Computed values

compound & symmetry & system & method & remark & result & lab value \\
\hline
MgCd$_2$ZnS$_4$ & P3m1 & -3.6% strain along [11$\bar{2}$0], no Poisson relaxation & DFT (PBEsol) & - & E$_{strained}$ − E$_{unstrained}$ 9.204 meV atom⁻¹; uniaxial stress (tension positive) -3.405 GPa & - \\
Ru$_2$RhNi & P2/m & at 5 GPa & DFT (PBEsol) & - & cell length a 4.491 angstrom; b-axis lattice constant 2.624 angstrom; unit cell dimension c 4.515 angstrom; ρ$_{calc}$ 12.02 g/cm3; average distance from each atom to its closest neighbor 2.601 angstrom & - \\
HfVNiSi$_2$ & I$\bar{4}$m2 & - & SevenNet-l3i5 (machine-learned potential) & - & volume 14.5 A^3/atom & - \\
alpha-AuO$_2$F$_6$ & - & -3% strain along [100], no Poisson relaxation & rev-vdW-DF2 & doubtful: the average over energy may be far from the value at the Fermi level itself, and can even change the other way & electronic DOS in a window of about ±0.2 eV centered on the Fermi energy 0.955 states/eV per atom & - \\
Sr$_3$Zr$_2$O$_7$ & I4/mmm & keeping the Sr$_3$Ti$_2$O$_7$ lattice & LAK & - & calculated bandgap 4.30 eV & - \\
Na$_2$AlBZrO$_6$ & R3m & - & DFT (PBE) & - & ρ$_{calc}$ 3.064 g/cm3; average distance from each atom to its closest neighbor 1.783 angstrom; cell length a 5.553 angstrom; unit cell dimension c 16.50 angstrom; mean radius of the first coordination shell around the sodium site 3.057 angstrom & - \\
GeO$_2$ (germanium(IV) oxide) & Pccn & under biaxial strain of +4.5% in the (001) plane & DFT (PBEsol) & doubtful & hole eff. mass (directional harmonic avg.) 2.474 m_e & - \\
Pt (platinum) & - & - & SCAN & - & elastic constant C$_{44}$ 33.42 GPa; ν$_H$ 0.443; polycrystalline longitudinal sound velocity 3.954 km s⁻¹; transverse wave speed c$_T$ in a polycrystalline solid 1.268 km s⁻¹; θ$_D$ from elastic constants 175.1 K & C44 = 73.4 GPa (single crystal, 300 K, inelastic X-ray scattering), Poisson's ratio = 0.39 (298 K, annealed), longitudinal speed of sound = 4.131 km/s (298 K, quasi-isotropic), transverse speed of sound = 1.713 km/s (298 K, quasi-isotropic), Debye temperature = 225 K (fcc, 298 K) \\
Hf$_3$TiTe$_8$ & P2/m & under biaxial strain of -1.5% in the (001) plane & PBE+D3(BJ) & - & calculated bandgap 0.00 eV & - \\
MgLaInO$_4$ & I4mm & - & HSE06@PBE & - & calculated bandgap 2.91 eV & - \\
GeSn$_3$S$_7$Te & R3m & - & SevenNet-0 (machine-learned potential) & - & lowest optical-branch frequency at the BZ center (negative for an imaginary mode) 43.96 cm⁻¹ & - \\
BaSrTi$_2$O$_6$ (BST 50/50) & Cm & - & rigid-ion Morse (force field) & doubtful & volume 12.4 A^3/atom & - \\
Cd$_3$HgSe$_4$ & Pm & - & PET-OMat-S+D3(BJ) (machine-learned potential) & - & volume 28.9 A^3/atom & - \\
TaMn$_2$ & P6$_3$/mmc & - & TPSS & doubtful: it includes the strain energy of another functional's geometry & ΔH$_f$ -0.23 eV per atom & formation enthalpy = -43 kJ/mol (give or take 0.026, by direct synthesis calorimetry) \\
Hf2TiNbN4 & Pmmm & +1% biaxial strain in the (100) plane & DFT (PBEsol) & - & maximum distance from N to its first-shell neighbors 2.259 angstrom; (100) out-of-plane strain -0.730 % & - \\
YScAlN$_3$ & C2/m & uniaxial strain ∥ [001]: -1.2% & DFT (PBE) & - & maximum distance from Y to its first-shell neighbors 2.424 angstrom; strain averaged over the two transverse directions 0.449 % & - \\
Co$_7$Ni & Pmm2 & under biaxial strain of +1.5% in the (001) plane & r2SCAN meta-GGA & - & magnetic moment 1.63 μB/atom & - \\
TiTa & Cmmm & uniaxial strain ∥ [100]: -2.4% & r2SCAN meta-GGA & - & calculated bandgap 0.00 eV & - \\
LiAgGeS$_3$ & P2$_1$ & under biaxial strain of +1% in the (001) plane & DFT (PBE) & - & cell length a 6.898 angstrom; b-axis lattice constant 6.436 angstrom; unit cell dimension c 6.876 angstrom; ρ$_{calc}$ 3.552 g/cm3; average distance from each atom to its closest neighbor 2.311 angstrom; smallest first-neighbour distance of lithium 2.432 angstrom & - \\
PtCuAl & I4mm & at 6 GPa & DFT (PBEsol) & - & volume 13.0 A^3/atom & - \\
CdHgZn3Te5 & Cm & +3% uniaxial strain along [001], other dimensions held & DFT (PBEsol) & - & hole eff. mass (directional harmonic avg.) 0.101 m_e; E$_{strained}$ − E$_{unstrained}$ 4.907 meV atom⁻¹; uniaxial stress (tension positive) 1.821 GPa & - \\
InScO$_3$ & R32 & - & HSEsol & - & calculated bandgap 4.40 eV & - \\
NbSnS2Se2 & P3m1 & +1.6% biaxial strain in the (0001) plane, other dimensions held & vdW-DF-cx & - & electronic DOS in a window of about ±0.2 eV centered on the Fermi energy 0.457 states/eV per atom & - \\
Hf$_4$NbN$_5$ & I4/mmm & under biaxial strain of +2.4% in the (100) plane & DFT (PBE) & - & E$_{strained}$ − E$_{unstrained}$ 19.52 meV atom⁻¹; mean in-plane normal stress in the tension-positive convention 11.07 GPa & - \\